Computed values

formula; space group; system; observed; theory; remark; mean atomic volume [Å³/atom]
Ga₂Al₃As₄N; R3m; -; -; GFN1-xTB (tight binding); -; 20.5
BaMg3; Pmmm; -; -; PBEsol; -; 29.6
RbTlAu₂I₄; I222; -; -; HSE06; -; 43.7
Zr₂AlN; R3̄m; -; -; PBEsol; -; 16.1
TaNb₅N₆; P6̄2m; -; -; HSE06; -; 10.5
La₂LiCuSi₂; P6̄m2; -; -; PBEsol; -; 21.4
Sc₂SbSe; P4/mmm; -; -; MACE-MPA-0 (machine-learned potential); -; 23.2
SiTe2; I-42d; -; -; LDA; doubtful: it relaxed to a cell whose proportions differ from the given one's by over 8%; 30.8
In₃GaSe₂S₂; R3m; [112̄0] axis strained uniaxially by +1.5%; -; PET-OMat-S+D3(BJ) (machine-learned potential); -; 26.6
wurtzite cadmium sulphide; P6₃mc; [112̄0] axis strained uniaxially by -1%; unstrained CdS (P63mc): volume 25.12 Å³/atom (diffraction); Stillinger-Weber (force field); -; 24.7
Mo3Rh5; Amm2; -; -; r2SCAN+SOC; -; 14.2
Mg2Ga2Se3Te2; P-3m1; -; -; rev-vdW-DF2; -; 26.2